Simulation summary

crystal & space group & method & volume [Å³/atom] & experiment \\
\hline
Re2IrGa & Cmcm & r2SCAN & 14.6 & - \\
K2NbCl4F2 & #12 & r²SCAN+rVV10 & 23.3 & - \\
SrCO3 & #62 & PBE & 14.9 & volume 12.84 Å³/atom (diffraction) \\
Co2MnWO6 (cobalt manganese tungsten oxide) & #146 & r²SCAN+U & 11.0 & - \\
Sc2Si (scandium silicide) & #225 & PBE & 22.0 & - \\
K2La2O2Br5 & #139 & r2SCAN & 27.5 & - \\
Mn3Rh5Sb2 (manganese rhodium antimonide) & #166 & r2SCAN & 15.2 & - \\
hexagonal YAlO3 & P63/mmc & PBE & 12.0 & volume 12.34 Å³/atom (diffraction) \\